First-principles data

According to SevenNet-l3i5 (machine-learned potential), Hg2SSe in #156 has a lowest optical phonon frequency at Γ (imaginary shown as negative) of 19.91 cm⁻¹.

According to DFT-PBEsol, CsRbCa2I6 in P4/mmm has a bulk modulus B_0 of 17 GPa.

According to rigid-ion Morse (force field), TiSrO3 in #99 (under biaxial strain of -0.8% in the (001) plane) (remark: doubtful; without LO-TO splitting) has an ω_max(Γ) of 704 cm⁻¹. In the lab, unstrained TiSrO3 (cubic perovskite, Pm-3m) shows a highest zone-centre phonon of 546 cm⁻¹ (earlier experimental reports).

According to DFT-PBE, Ta4VC5 in R-3m has a DOS near E_F (about ±0.2 eV) of 0.383 states/eV per atom.

At the PET-MAD-S 1.6 (machine-learned potential) level, pyrite-type MgO2 (under biaxial strain of -0.5% in the (110) plane) shows a strain energy E_s of 0.404 meV atom⁻¹ and a direction-averaged in-plane stress σ_ip (positive for tension) of -1.391 GPa.

At the MACE-MPA-0 (machine-learned potential) level, Sc2TiLaO6 in #155 shows a lowest optical phonon frequency at Γ (imaginary shown as negative) of -223.3 cm⁻¹.

At the DFT-PBEsol level, ZnCu6Ge in #187 (under biaxial strain of -0.8% in the (0001) plane) shows a computed bandgap of 0.00 eV.

According to MACE-MPA-0 (machine-learned potential), Ta2ScYO8 in #82 has a mean atomic volume of 12.1 Å^3/atom.

According to DFT-PBEsol, rock-salt ZrN in Fm-3m (remark: without LO-TO splitting) has an ω_max(Γ) of 501 cm⁻¹.

At the PET-OMat-S (machine-learned potential) level, alpha-MoSi2 in #139 shows a bulk modulus B_0 of 203 GPa. When it is measured, the bulk modulus is 193.5 GPa (tetragonal, about 96% dense, 6.041 g/cc).

According to DFT-r2SCAN, Al3Ga4As6P in #119 has a hole effective mass (harmonic mean over directions) of 0.219 m_0.

According to DFT (LDA), GeSiO4 in #5 (remark: doubtful) has an angle between the a and c axes of the conventional cell of 91.51 degrees and an avg. NN distance at the Ge site (4 neighbors) of 1.743 Å.

According to DFT-PBEsol, a sheet of TaSnSe4 (+1% biaxial strain in its plane) has a DOS near E_F (about ±0.2 eV) of 0.454 states/eV per atom.

At the DFT-PBE level, HgTe in #154 (under biaxial strain of +0.75% in the (0001) plane) shows a mean atomic volume of 33.4 Å^3/atom. In the lab, unstrained HgTe (F-43m) shows a volume of 33.50 Å³/atom (diffraction).

According to DFT-PBEsol, Ba3SeTe2 in P-6m2 (P-6m2 order with 19% unlike pairs) has a density of 5.204 g cm⁻³, a mean distance to the closest neighbouring atom of 3.392 Å, a unit-cell edge length a of 4.735 Å and a lattice parameter c of 24.52 Å.

At the DFT (LDA) level, Cs3HBr2 in #187 shows an enthalpy of formation of -1.57 eV/atom.

According to DFT-r2SCAN, GaScN2 in #156 has an enthalpy of formation of -1.22 eV/atom.

At the PBEsol+D3(BJ) level, SnSrO3 in #186 shows a hole effective mass (harmonic mean over directions) of 1.977 m_0.

At the DFT-PBE level, Al2Mo in #123 (under biaxial strain of +0.75% in the (001) plane) shows a relative change in the (001) interplanar spacing of -0.345 %.

According to DFT (LDA), ReSTe in P-6m2 (at 2 GPa) has a DOS near E_F (about ±0.2 eV) of 0.869 states/eV per atom.

At the PET-OMAD-S+D3(BJ) (machine-learned potential) level, Li2K4AsP in #38 shows a mean atomic volume of 26.6 Å^3/atom.

At the DFT-PBE level, Cu2Te in Fm-3m (remark: without LO-TO splitting) shows an ω_max(Γ) of 104 cm⁻¹.

At the PET-OMat-S (machine-learned potential) level, CoTi in #221 (-4.5% biaxial (001) strain at constant perpendicular cell length) (remark: not the ground state) shows a strain energy E_s of 58.61 meV atom⁻¹ and a direction-averaged in-plane stress σ_ip (positive for tension) of -17.17 GPa.

According to MACE-MPA-0 (machine-learned potential), Ru2CaPbO6 in #121 (-2% [100] uniaxial strain) has a strain energy E_s of 1.543 meV atom⁻¹ and a σ_uniaxial (tensile > 0) of -1.997 GPa.

At the DFT-PBE level, fluorite-type CoSi2 in #225 (+3% [110] uniaxial strain) (remark: without LO-TO splitting) shows an ω_max(Γ) of 342 cm⁻¹.

According to DFT (LDA), ScLaO3 in #156 has an enthalpy of formation of -3.63 eV/atom.

At the DFT-PBEsol level, YGaN2 in P-4m2 (on the lattice of InGaN2) (remark: without LO-TO splitting) shows an ω_max(Γ) of 667 cm⁻¹.

According to DFT-PBEsol, GaIn3PAs3 in #160 (-3% [11-20] uniaxial strain) has a strain energy E_s of 6.097 meV atom⁻¹ and a σ_uniaxial (tensile > 0) of -2.448 GPa.

According to PBE+D3(BJ), In2GaAlS6 in P-6m2 (at 4 GPa) has a computed lowest direct bandgap of 0.711 eV.

According to PBE+U, Pt2GdGe in #62 has a net magnetization of 1.79 μ_B/atom.

According to non-SCC DFTB (tight binding), orthorhombic tridymite (SiO2) in #20 (+1.5% [100] uniaxial strain) has a strain energy E_s of 0.435 meV atom⁻¹ and a σ_uniaxial (tensile > 0) of 0.667 GPa.

At the PET-OMat-S (machine-learned potential) level, MoW2TaP4 in #38 shows a mean atomic volume of 14.9 Å^3/atom.